DFT results

At the SevenNet-0+D3(BJ) (machine-learned potential) level, SrCaZr2O6 (space group Imm2) (at 10 GPa) shows an atomic volume of 13 Å^3/atom.
According to LDA, SnGe6C (space group P3m1) (+3% uniaxial strain along [0001]) has an atomic volume of 21 Å^3/atom.
According to PBEsol, fluorite-type SrCl₂ (remark: doubtful: two programs disagree under PBEsol) has an atomic volume of 27 Å^3/atom. In the lab, it shows a volume of 28.30 Å³/atom (diffraction).
At the PBEsol level, Co₂NiSi₆ (space group Immm) (ε_[001] = +1%, uniaxial) shows an atomic volume of 13 Å^3/atom.